## MnBeZn2S4 (space group I-42m), at the lattice parameters of MgBeZn2S4
HSE06 results
net moment: 0.62 μB per atom

## Fe7Pd (space group I4/mmm)
vdW-DF2 results
net moment: 2.32 μB per atom

## Ni12MgSi3 (space group P4/mmm)
HSE06 results
net moment: 0.39 μB per atom

## TiAlCu3 (space group R-3m), R-3m order with 57% unlike pairs
BEEF-vdW results
net moment: 0.08 μB per atom

## Fe5Ga (space group P4/mmm)
PBEsol results
net moment: 1.70 μB per atom

## CdIrF6 (space group R-3), at the lattice parameters of HgIrF6
r²SCAN+D3(BJ) results
net moment: 0.12 μB per atom

## Nb3VS6Se2 (space group P3m1)
rVV10 results
remark: doubtful: a missing or small moment may come from starting with too little spin, or none
net moment: 0.14 μB per atom

## Mn2AlB2 MAB phase, (100) in-plane biaxial strain of +2.4%
HISS results
remark: doubtful: the cells may be in different spin or electronic states, so their differences needn't come from the stated change
net moment: 1.18 μB per atom

## MnB4 (space group Immm), spins 120° spiral
PBEsol results
net moment: 0.00 μB per atom

## Mn3Rh (space group P-4m2), +3.6% [001]/[110] shear strain
PBEsol results
net moment: 0.00 μB per atom

## CuSnO3 (space group R-3)
r²SCAN+rVV10 results
net moment: 0.20 μB per atom

## Cu5Co7 (space group P3m1)
TM results
net moment: 0.94 μB per atom

## MnFe4Pt3Pd4 (space group Pmmm)
optB86b-vdW results
remark: not the ground state
net moment: 1.52 μB per atom

## NiPt (space group Amm2)
r2SCAN results
net moment: 0.64 μB per atom
expt.: NiPt (disordered, Fm-3m): saturation moment per atom 0.25 μB (disordered, vibrating sample magnetometer)

## UCoGa (space group P-62m), (0001) in-plane biaxial strain of +1.6%
TM results
net moment: 0.46 μB per atom
expt.: unstrained UCoGa (P-62m): saturation moment per atom 0.2167 μB (spontaneous magnetization)

## Ti2Co3Ni2Al3 (space group P4mm), P = 2 GPa
PBEsol results
net moment: 0.03 μB per atom

## CaCrF6 (space group R-3m)
HSE06 results
net moment: 0.25 μB per atom

## UFeGa (space group P-62m), uniaxial strain ∥ [0001]: +0.8%
r2SCAN results
remark: doubtful
net moment: 0.20 μB per atom

## NbCo2Si (space group Fm-3m)
HSE06 results
net moment: 0.75 μB per atom

## Mn13Fe3 (space group Amm2)
PBEsol results
remark: doubtful
net moment: 0.07 μB per atom

## CaInVF6 (space group P312), uniaxial strain ∥ [0001]: +2%
r2SCAN results
net moment: 0.22 μB per atom

## Ca4FeNi2C5 (space group C2/m), (001) in-plane biaxial strain of +1.5%
PBEsol results
remark: not the ground state
net moment: 0.14 μB per atom

## Rh3Ni2Cu (space group P3m1)
TM results
net moment: 0.44 μB per atom

## MnBiO4 (space group I4_1/amd), ↑↓↑↓ spin order
HSE06 results
net moment: 0.00 μB per atom